Calculated properties

trigonal ZnCdSSe (P3m1), +1% biaxial strain parallel to (0001) by CHGNet 0.3.0 (machine-learned potential) -> volume 25.1 Å³/atom
tetragonal hafnium titanium nitride HfTiN2 (P4/mmm), +1% biaxial strain parallel to (100) by PET-OMat-S (machine-learned potential) -> volume 10.9 Å³/atom
orthorhombic Mn-Fe-Co compound MnFe4Co2 (Fmm2), +0.8% biaxial strain parallel to (001) by PBE -> volume 11.5 Å³/atom
orthorhombic MoTi4CN4 (Imm2), [010] axis strained uniaxially by +1.5% by SevenNet-0 (machine-learned potential) -> volume 9.8 Å³/atom
orthorhombic nickel palladium germanide NiPdGe2 (Pmn21), -1.5% biaxial strain parallel to (001) by PBEsol -> volume 14.4 Å³/atom
InGa3N4 (P3m1) by GFN1-xTB (tight binding) -> volume 13.9 Å³/atom
hexagonal sodium thallium oxide NaTlO (P63mc), +0.5% biaxial strain parallel to (0001) by PET-OMat-S (machine-learned potential) -> volume 21.4 Å³/atom
hexagonal Al3PAs2 (P63mc) by PET-OMat-S+D3(BJ) (machine-learned potential) -> volume 21.9 Å³/atom
hexagonal SnSeTe (P63mc) by LDA -> volume 26.6 Å³/atom
In2TeSe (P4/mmm), at 6 GPa by r2SCAN -> volume 23.6 Å³/atom
tetragonal europium zinc germanide EuZn2Ge2 (P4/nmm), +3% biaxial strain parallel to (110) by PBEsol -> volume 19.6 Å³/atom
rhombohedral ruthenium cobalt silicide Ru2Co3Si10 (R-3m) by PET-OMat-S (machine-learned potential) -> volume 13.8 Å³/atom
tetragonal Cr2Li2CS (P4mm) by PBEsol -> volume 11.7 Å³/atom
trigonal Ge2SbAuTe5 (P3m1) by PET-OMat-S (machine-learned potential) -> volume 28.1 Å³/atom
rutile TiO2 (P42/mnm) by TPSS -> volume 10.6 Å³/atom [experiment: volume = 10.41 Å³/atom (diffraction)]
tetragonal niobium selenide Nb2Se5 (I4/mmm) by AM05 -> volume 39.3 Å³/atom
GeSn3O4 (Cm), at 2 GPa by r²SCAN+rVV10 -> volume 15.9 Å³/atom
tetragonal sodium magnesium arsenide NaMgAs (P4/nmm), 0.5 GPa by PET-OMAD-S (machine-learned potential) -> volume 22.4 Å³/atom [experiment: NaMgAs (P4/nmm) at ambient pressure: volume = 23.26 Å³/atom (diffraction)]
MnSi2 (I4/mcm) by LDA -> volume 12.0 Å³/atom
tetragonal tin germanide Sn3Ge (P-4m2), -0.8% biaxial strain parallel to (001) by PET-OMAD-S (machine-learned potential) -> volume 31.4 Å³/atom
hexagonal lithium zinc vanadium oxide Li2ZnVO4 (P-6m2) by WC -> volume 10.0 Å³/atom
orthorhombic vanadium nickel boride VNiB2 (Pnma) by PBE -> volume 8.7 Å³/atom
ε-niobium(III) nitride (P63/mmc), input structure: variant 1 in space group P63/mmc by PBEsol -> volume 10.6 Å³/atom [experiment: NbN (Fm-3m): volume = 10.57 Å³/atom (diffraction)]
monoclinic Ag-Ni-Sn compound Ag2Ni3Sn2 (C2/m), [010] axis strained uniaxially by -0.75% by rSCAN -> volume 17.0 Å³/atom